HSE12s run on ZrSi₂ in P6/mmm (remark: doubtful: it includes the strain energy of another functional's geometry) finished: energy relative to the Cmcm structure = 408.3 meV/atom
MACE-MPA-0 (machine-learned potential) run on Au₂Ca₂PSb in P3m1, at 4 GPa finished: lowest optical phonon at the zone centre (negative if imaginary) = 43.13 cm⁻¹
r2SCAN run on Au₅Nb in Cmmm finished: volume = 17.6 Å³/atom
HSE06+D3 run on IBr3 in P-1, at 3 GPa finished: computed smallest direct gap = 1.878 eV
r2SCAN+SOC run on TlTa₃ in P4/mmm finished: density of states within about 0.2 eV of the Fermi level = 0.507 states/eV per atom, mean Fermi velocity = 3.767 10⁵ m/s
LC-ωPBE run on double perovskite NbAlSr₂O₆, (111) plane strained biaxially by +2% finished: computed smallest direct gap = 9.911 eV
PBEsol run on GaHf₂O in P6₃/mmc finished: elastic constant C33 = 231.1 GPa, elastic constant C44 = 91.71 GPa, Poisson's ratio (Hill average) = 0.294, longitudinal speed of sound in a polycrystal = 4.663 km/s, transverse speed of sound in a polycrystal = 2.519 km/s, elastic Debye temperature = 339.7 K
BEEF-vdW run on Ge3C in R-3m finished: volume = 18.2 Å³/atom
PET-OMAD-S (machine-learned potential) run on In₂O₃ in C2/m (remark: without LO-TO splitting) finished: highest zone-center phonon frequency = 627 cm-1; vs experiment: In2O3 (Ia-3): highest zone-centre phonon 636 cm⁻¹ (at 10 K, by Raman spectroscopy, on a single crystal)
HSE06 run on NbSrO₃ in R3̄c finished: density of states within about 0.2 eV of the Fermi level = 0.229 states/eV per atom
PBEsol run on Sn₆PdCuBa₂ in Amm2 finished: formation energy = -0.59 eV/atom
mBEEF run on ScLaSe₃ in Pnma finished: formation energy = -2.06 eV/atom